First-principles data

Measurements on UBiTe (P4/nmm) find a saturation moment per atom of 0.7333 μB (single crystal, along c, 2 K, VSM magnetisation against field). At the hybrid DFT (HSE06) level, UBiTe (space group P4/nmm, #129) shows a magnetization M of 0.94 μB per atom.